DFT results

Task: estimate the r²SCAN+rVV10 result for MgNi2Bi in P-4, #81.
Answer: cell volume per atom 16.9 Å³ per atom

Q: What does DFT (PBEsol) give for CoNi in Pnma, #62?
A: The cell volume per atom is 10.4 Å³ per atom.

Q: What does r2SCAN meta-GGA give for Be2PN3 in Cmc2_1, #36?
A: The cell volume per atom is 7.8 Å³ per atom.

Q: What does r²SCAN+D4 give for Bi2GeTe4 in R-3m, #166?
A: The cell volume per atom is 32.8 Å³ per atom.
Measurements on Bi2GeTe4 (R-3m) find a volume of 29.61 Å³/atom (diffraction).

Task: estimate the r2SCAN meta-GGA result for Ni2Be11 in I-43m, #217.
Answer: cell volume per atom 8.3 Å³ per atom

Task: estimate the r2SCAN meta-GGA result for AgCuPdO2 in P-1, #2.
Answer: cell volume per atom 12.9 Å³ per atom

Task: estimate the r²SCAN+rVV10 result for Sn4SiO10 in P21.
Answer: cell volume per atom 11.8 Å³ per atom

Task: estimate the r2SCAN meta-GGA result for CoPdSi in P-62m, #189.
Answer: cell volume per atom 12.7 Å³ per atom